GeP in C2/m, nanosheet, 1 layer / PBE+D3(BJ) (remark: doubtful: the k-mesh, or the interpolation on it, may be too coarse) / mean nearest-neighbor separation: 2.351 Å / out-of-plane distance between the outermost atoms: 4.944 Å / cell length a: 3.716 Å / length of lattice vector b: 21.02 Å
rutile GeO2 in P42/mnm, (100) face, 6.6 Å film / PBE+D3(BJ) / calculated electronic band gap: 1.97 eV; vs experimental value: bulk GeO2 (rutile, P42/mnm): band gap 4.68 eV (10 K, optical absorption)
WC-type NV, (11-20) face, 6.9 Å film / RPBE / WF: 3.96 eV; vs experimental value: NV (Fm-3m): work function 2.75 eV (thermionic emission)
WS2 in P63/mmc / PBE+SOC / calculated lowest direct band-gap energy E_dir: 1.616 eV; vs experimental value: smallest direct gap 1.97 eV (roughly, as the A exciton's energy, at an unstated temperature, by spectroscopic ellipsometry, on exfoliated multilayer flakes)